{"compound": "Li2BaCd2Ge2", "space_group": "R-3m", "system": "holes", "method": "HSE06+SOC", "Seebeck coefficient (1e+21 cm⁻³ doping, 300 K) [μV K⁻¹]": -5}
{"compound": "Cl3Zr", "space_group": "P63/mcm, no. 193", "method": "r2SCAN+rVV10", "cell volume per atom [Å³/atom]": 26.2, "experimental value": "Cl3Zr (C2/m): volume 40.84 Å³/atom (diffraction)"}